When MgGeO3 (C2/m) is calculated with MACE-MPA-0+D3(BJ) (machine-learned potential), the bulk modulus is 142 GPa. Measurements on MgGeO3 (R-3) find a bulk modulus of 180 GPa (single crystal, high-pressure single-crystal X-ray diffraction). We ran r²SCAN on W_Nb (next to 6 C) in Nb4C3N (No. 187) (25% W) and found that its density of states within about 0.4 eV of the Fermi level is 0.512 states/eV per atom. We ran PW91 on the titanium arsenide TiAs (No. 194) (remark: doubtful: it includes the strain energy of another functional's geometry) and found that its energy of formation is -0.9 eV per atom. We ran PBE+D3(BJ) on BiSbSTe2 (No. 160) and found that its mean electron mass is 0.12 electron masses. When Bi_Pb in tetragonal PbTiO3 (12.5% Bi) is calculated with PBEsol (remark: doubtful), the net spin moment of the cell is 0.105 μB and the largest spin moment on one atom is 0.016 μB. We ran HSE06 on a 2D slab of Sn2GeS2Se3Te and found that its calculated band gap is 0.0 eV. We ran r2SCAN+D3(BJ) on a 2D slab of BiSb3Se2Te4 (No. 8) (2 layers) (remark: doubtful) and found that its electron affinity is 4.3 eV. We ran PET-MAD-S 1.6 (machine-learned potential) on a (101)-oriented ThCr2Si2-type BaZn2As2 surface (3.9 Å film) and found that its surface energy is 0.6 J/m². When a (11-20)-oriented delafossite PtCoO2 surface (4.3 Å film) is calculated with WC, the density of states within about 0.2 eV of the Fermi level is 0.890 states/eV per atom. We ran HSE06 on a 2D slab of ordered GeBiIn0.5Ga0.5Se4 and found that its calculated band gap is 0.9 eV. When rutile-type MoO2 is calculated with r2SCAN+rVV10 (remark: doubtful: it includes the strain energy of another functional's geometry), the energy of formation is -2.1 eV per atom. Experimentally, it has a formation enthalpy of -130 kcal/mol (tetragonal, TiO2 type, 298 K). When Cu_Ag in Ca-Ag compound CaAg (No. 63) (1 in 12) is calculated with r²SCAN, the density of states within about 0.4 eV of the Fermi level is 0.526 states/eV per atom. When Na2H6SeSO10 (P1) is calculated with LDA (remark: doubtful), the hole mass (harmonic mean over directions) is 7.930 m_e. When V substituting for Ti in ilmenite-type ZnTiO3 (R-3) (1 in 8) is calculated with r²SCAN, the net spin moment of the cell is 1 μB and the largest spin moment on one atom is 0.780 μB. When the (100) surface of ZrTiO4 (I-4m2) (7.8 Å film) is calculated with PBE, the calculated band gap is 3.0 eV. When bulk ZrTiO4 (alloy, Pbcn) is measured, the band gap is 3.65 eV (diffuse reflectance at room temperature). When K2NiF4-type Ba2ZrO4 is calculated with PBEsol, the calculated band gap is 3.0 eV. When As_Si in Pd6GeSi2 (No. 157) (1 in 6) is calculated with PBEsol, the density of states within about 0.4 eV of the Fermi level is 0.198 states/eV per atom. When Al2InGaN3As (No. 38) is calculated with r2SCAN+rVV10 (remark: doubtful: the k-mesh, or the interpolation on it, may be too coarse), the density of states within about 0.4 eV of the Fermi level is 0.071 states/eV per atom. We ran PBE on the titanium iridium silicide TiIrSi2 (No. 11) and found that its density of states within about 0.2 eV of the Fermi level is 0.563 states/eV per atom. When a 2D slab of Bi2Te2Se (No. 166) (1 layer) is calculated with PBE0@PBE, the calculated band gap is 2.0 eV. In the lab, bulk Bi2Te2Se (R-3m) shows a band gap of 0.3 eV. When neutral V_Ge (next to 1 Ge and 3 Si) in ordered Si0.5Ge0.5 (No. 1) (36-atom cell) is calculated with PBEsol (remark: doubtful: the moment doesn't fit the electron count, so bands are partly filled on this k-mesh), the net spin moment of the cell is 0.500 μB and the largest spin moment on one atom is 0.089 μB. When a neutral In vacancy in InGa3N4 (Amm2) (under -0.5% of biaxial strain in the (010) plane ({110} on the underlying cubic axes), 32-atom cell) is calculated with PBE+D3, the calculated gap between filled and empty levels is 0.085 eV. When a (110)-oriented ordered Ga0.5Al0.5P surface (No. 26) (10.0 Å film) is calculated with r²SCAN, the electron affinity is 3.8 eV. When the Li-Sc compound LiSc (No. 123) is calculated with LDA, the density of states within about 0.4 eV of the Fermi level is 1.152 states/eV per atom.